First-principles data

Crystal	Symmetry	Case	measured	Theory	Remark	Result
YSc<sub>2</sub>In<sub>2</sub>N<sub>5</sub>	R-3m	-	-	MACE-MPA-0+D3(BJ) (machine-learned potential)	without LO-TO splitting	maximum zone-center phonon frequency (no LO-TO splitting) 551 cm-1
YSc<sub>2</sub>InN<sub>4</sub>	I-4m2	-	-	MACE-MPA-0 (machine-learned potential)	-	formation energy -1.31 eV/atom
ZrHfCN	Cm	+1% biaxial strain in the (010) plane	-	PBEsol	-	DOS within ~0.2 eV of E<sub>F</sub> 0.248 states/eV per atom
AuCuIn<sub>8</sub>	C222	-	-	PBE	-	formation energy -0.06 eV/atom
Hf<sub>2</sub>TaSe<sub>6</sub>	-	two-dimensional structure, +0.8% biaxial strain in its plane	-	PBE	-	average nearest-neighbor distance 2.649 angstrom; thickness d from the bottommost to the topmost atom 3.217 angstrom; minimum distance from Se to its nearest neighbors 2.622 angstrom; largest Se–ligand distance in the first coordination shell 2.696 angstrom
CsBa2AsBr2	P-6m2	-	-	PBE	doubtful	total (electronic + ionic) dielectric constant 12.7
AgCu3Ni2Sn2	Pmm2	-	-	r2SCAN	-	unit-cell parameter a 4.011 angstrom; b-axis length 4.025 angstrom; cell length c 7.083 angstrom; theoretical density 9.488 g/cm3; average nearest-neighbor distance 2.634 angstrom; minimum distance from Ag to its nearest neighbors 2.730 angstrom
ordered Mg<sub>0.375</sub>Zn<sub>0.625</sub>O	P3m1	+1.5% shear strain between [11-20] and [0001]	-	PBE	-	CBM effective mass 0.23 m_0
body-centered cubic Sn	-	-	Sn (I41/amd): volume = 27.05 Å³/atom (diffraction)	PET-OMAD-S (machine-learned potential)	-	volume per atom 25.9 Å³ per atom
Si<sub>2</sub>CGe	P3m1	-	-	GFN1-xTB (tight binding)	-	volume per atom 16.5 Å³ per atom
Zr<sub>2</sub>FePt<sub>3</sub>	R-3m	-	-	PET-OMat-S (machine-learned potential)	-	volume per atom 16.9 Å³ per atom
TiSiO4	F-43m	started as I-4	-	PBEsol	-	volume per atom 20.6 Å³ per atom
Na<sub>2</sub>Bi<sub>2</sub>S<sub>3</sub>Te	Cm	-	-	PBE0@PBE	-	calculated band-gap energy 2.34 eV
rhombohedral Na2TiMoO6	#146	-1.5% biaxial strain parallel to (0001)	-	rev-vdW-DF2	doubtful	hole effective mass (harmonic mean over directions) 2.441 m_0
chalcopyrite MgSiAs<sub>2</sub>	-	-	-	PBE	-	volume per atom 24.1 Å³ per atom
V<sub>4</sub>Co<sub>2</sub>O<sub>9</sub>F<sub>3</sub>	C2	-	-	PBE+U	-	largest single-site spin moment (m<sub>max</sub>) 2.680 μ_B
TiMn<sub>2</sub>NbO<sub>8</sub>	Cmmm	-	-	PBEsol	not the ground state	calculated band-gap energy 0.00 eV
NiCuIn	P3m1	-	-	PBEsol	-	DOS within ~0.4 eV of E<sub>F</sub> 0.505 states/eV per atom
CoIr<sub>2</sub>Si<sub>6</sub>	I4/mmm	-	-	SCAN	-	DOS within ~0.2 eV of E<sub>F</sub> 0.351 states/eV per atom
ZrTi<sub>3</sub>Si<sub>3</sub>Ge	Pm	-	-	PBEsol	-	minimum distance from Zr to its nearest neighbors 2.618 angstrom; largest Zr–ligand distance in the first coordination shell 2.901 angstrom
Fe5Co3	Cmmm	+0.75% biaxial strain in the (001) plane	-	PBE	-	largest Fe–ligand distance in the first coordination shell 2.483 angstrom; perpendicular strain ε<sub>⊥</sub> along the (001) normal -0.523 %
Ta<sub>5</sub>TiC<sub>2</sub>N<sub>4</sub>	Cm	-	-	PBE	-	DOS within ~0.4 eV of E<sub>F</sub> 0.339 states/eV per atom
VReS4 (vanadium rhenium sulfide)	-	2D sheet	-	LDA	-	electron affinity χ 4.79 eV
wurtzite AlN	P6<sub>3</sub>mc	+1.2% shear strain between [0001] and [1-100]	unstrained AlN (P63mc): band gap = 5.9 eV	PW91	-	calculated lowest direct band-gap energy E<sub>dir</sub> 4.071 eV